Q: What does r2SCAN+rVV10 give for SrSi₂O₅ in Pnma, no. 62 (remark: without LO-TO splitting)?
A: The top optical phonon is 1176 cm-1.

Q: What does DFT-r2SCAN give for Nb₃Al₅Ga₆MgO₂₄ in Cm, no. 8 (remark: without LO-TO splitting)?
A: The top optical phonon is 850 cm-1.

Task: estimate the PBE0 result for fluorite CaF₂ (remark: without LO-TO splitting).
Answer: top optical phonon 318 cm-1
In experiments on it, the highest zone-centre phonon is 323 cm⁻¹ (fluorite, single crystal, 300 K, Raman spectroscopy).

Task: estimate the DFT-r2SCAN result for Ca3CdO4 in I4/mmm (remark: without LO-TO splitting).
Answer: top optical phonon 394 cm-1

Q: What does DFT-r2SCAN give for NbO(PO4) in Cc (remark: without LO-TO splitting)?
A: The top optical phonon is 1157 cm-1.

Q: What does DFT-r2SCAN give for W₃Si₂O₁₃ in R3̄, no. 148 (remark: without LO-TO splitting)?
A: The top optical phonon is 1218 cm-1.

Task: estimate the HSE06+D3 result for Sb₂OSeS in C2/m, no. 12 (remark: without LO-TO splitting).
Answer: top optical phonon 633 cm-1

Task: estimate the r2SCAN+rVV10 result for ordered GaSb₀.₂₅As₀.₇₅ in P4̄3m, no. 215 (remark: without LO-TO splitting).
Answer: top optical phonon 256 cm-1

Task: estimate the r2SCAN+U result for Ti₄Cu₃Li₂K₃O₁₂ in C2/m, no. 12 (remark: without LO-TO splitting).
Answer: top optical phonon 740 cm-1

Q: What does DFT-r2SCAN give for TaScSrBaO₆ in I4̄, no. 82 (remark: without LO-TO splitting)?
A: The top optical phonon is 828 cm-1.

Task: estimate the r2SCAN0 result for HoGeF₇ in P2₁/c, no. 14 (remark: without LO-TO splitting).
Answer: top optical phonon 724 cm-1

Q: What does B3LYP give for ramsdellite-type TiO₂ (remark: without LO-TO splitting)?
A: The top optical phonon is 868 cm-1.
Experimentally, TiO2 (rutile, P42/mnm) has a highest zone-centre phonon of 826 cm⁻¹ (B2g, highest Raman-active mode).

Task: estimate the DFT-HSE06 result for NbTiCdLiO₆ in Pc, no. 7 (remark: without LO-TO splitting).
Answer: top optical phonon 865 cm-1

Q: What does r2SCAN+U give for WO3 in R3 (remark: without LO-TO splitting)?
A: The top optical phonon is 1004 cm-1.

Task: estimate the DFT-HSE06 result for CuGeAsS in R3m, no. 160 (remark: without LO-TO splitting).
Answer: top optical phonon 406 cm-1

Task: estimate the HSEsol result for PtMgLi₄S₄ in C2/m, no. 12 (remark: without LO-TO splitting).
Answer: top optical phonon 484 cm-1